Formula; Symmetry; System; Theory; Remark; Result; experiment
Ir6TiSi2; P-6; at 9 GPa; DFT-r2SCAN; -; density of states within about 0.2 eV of the Fermi level 0.787 states/eV per atom; -
AlTaSe₂Te₂; -; two-dimensional structure; DFT-PBEsol; -; "mean distance to the nearest neighbour 2.610 Å; height between the outermost atoms 3.428 Å; lattice constant a 3.398 Å; lattice constant b 6.756 Å; mean distance from the Ta site to its 6 nearest neighbours 2.685 Å"; -
orthorhombic CoAl₂; No. 70; -; RPBE; -; theoretical band gap 0.00 eV; -
orthorhombic ordered MgPbSe₀.₅Te₁.₅; No. 42; -; PBE0@PBE; -; theoretical smallest direct gap 2.382 eV; -
mullite-type Bi₂Al₄O₉; -; +2% equibiaxial strain in (001); DFT-PBEsol; -; volume 12.3 Å³ per atom; unstrained Bi2Al4O9 (Pbam): volume 11.91 Å³/atom (300 K, diffraction)
tetragonal GeF₄; No. 139; external pressure of 2 GPa; MS2; -; hole mass (harmonic mean over directions) 2.550 m_e; -
rhombohedral NaPt₄Sb₂; No. 166; -; PET-OMAD-S (machine-learned potential); -; lowest optical phonon at the zone centre (negative if imaginary) 44.59 cm⁻¹; -
orthorhombic Ta₂S₅; No. 59; -; DFT-PBE; doubtful: it relaxed to a cell whose proportions differ from the given one's by over 8%; theoretical band gap 1.05 eV; -
trigonal In₂BAsBi₂; No. 156; external pressure of 2 GPa; DFT-r2SCAN; -; density of states within about 0.2 eV of the Fermi level 0.170 states/eV per atom; -
CdHgS2; P3m1; -; DFT-PBEsol; -; lowest optical phonon at the zone centre (negative if imaginary) 32.74 cm⁻¹; -
tetragonal Y₃O₄Cl; No. 123; -; HSE06@PBE; -; theoretical smallest direct gap 3.705 eV; -
cubic ordered K₀.₅Na₀.₅ZnF₃; No. 225; -; DFT-PBE; -; volume 13.7 Å³ per atom; -
orthorhombic Ga₂S₂Se; No. 44; +2.4% equibiaxial strain in (100); HSE06@PBE; -; theoretical band gap 1.30 eV; -
Sc6AlN7; R-3m; -; PET-OMAD-S (machine-learned potential); -; bulk modulus 199 GPa; -
orthorhombic Al₃As₂Sb; No. 44; -; DFT-PBE; -; bulk modulus 60 GPa; -
Si2GeN4; P21/m; -2% uniaxial strain along [010]; PET-OMAD-S+D3(BJ) (machine-learned potential); without LO-TO splitting; highest zone-center phonon 1033 cm⁻¹; -
orthorhombic ordered Sc₀.₄In₀.₄Ga₀.₂N; No. 44; -; mBJ; -; theoretical band gap 2.19 eV; -
TiSi2C3; I-4m2; +1% biaxial strain in the (001) plane; DFT (LDA); -; "energy relative to the unstrained cell 2.116 meV/atom; mean in-plane stress, positive in tension 3.361 GPa"; -
Ag2CO3; P21/m; +3.6% shear strain between [100] and [010]; PBE+D3; doubtful; hole mass (harmonic mean over directions) 1.145 m_e; -
orthorhombic ScHf₂NbO₈; No. 35; -; DFT (LDA); -; hole mass (harmonic mean over directions) 1.970 m_e; -
orthorhombic ordered NbTi₃Si₃.₅Ge₀.₅; No. 47; external pressure of 6 GPa; DFT-PBEsol; -; volume 14.1 Å³ per atom; -
tetragonal FeCo₂Ni; No. 139; -; DFT-PBE; -; "lattice constant a 3.532 Å; lattice constant c 7.114 Å; density 8.697 g/cm³; mean distance to the nearest neighbour 2.497 Å"; -
AlCl₃; -; two-dimensional structure, biaxially strained in plane by +1%; DFT-r2SCAN; -; electron affinity 2.08 eV; -
simple cubic Si; -; Pm-3m starting model; rev-vdW-DF2; -; "lattice constant a 2.541 Å; density 2.842 g/cm³; mean distance to the nearest neighbour 2.541 Å; shortest distance from Si to another atom 2.541 Å"; Si (Fd-3m): density 2.33 g/cm³ (bulk)
Ba2TiSnO6; P4/mmm; +2% biaxial strain in the (001) plane; PBEsol0; -; theoretical smallest direct gap 4.106 eV; -
Sc2In2Al3N7; Cm; -1.5% biaxial strain in the (001) plane; DFT-PBEsol; doubtful: the cells may differ in a second way, such as a distortion that only some of them made, so their differences needn't come from the stated change; volume 10.7 Å³ per atom; -
monoclinic ordered Ta₀.₂₅Nb₀.₇₅Se₂; No. 10; uniaxially strained by +0.75% along [100]; GFN1-xTB (tight binding); -; volume 18.5 Å³ per atom; -
rhombohedral Bi₂RuFeO₆; No. 146; -2.4% equibiaxial strain in (0001); DFT-PBEsol; -; "density of states within about 0.2 eV of the Fermi level 0.661 states/eV per atom; spin polarisation near the Fermi level 28.60 %; largest spin moment on one atom 3.592 μB; energy relative to the unstrained cell 9.826 meV/atom; mean in-plane stress, positive in tension -5.164 GPa"; -
orthorhombic ordered Zr₀.₅Ti₀.₅Ge; No. 59; external pressure of 3 GPa; DFT-PBEsol; -; "longest distance from Ge to its first shell of neighbours 2.879 Å; change in volume -2.333 %"; -
α-Zr; P63/mmc; -; DFT (LDA); -; "density of states within about 0.2 eV of the Fermi level 1.045 states/eV per atom; mean Fermi velocity 3.321 10⁵ m/s"; -
tetragonal CSiO₄; No. 109; -; mBJ; -; theoretical band gap 6.67 eV; -
cubic SiTi; No. 225; -1% equibiaxial strain in (001); DFT (LDA); -; lowest optical phonon at the zone centre (negative if imaginary) 414.3 cm⁻¹; -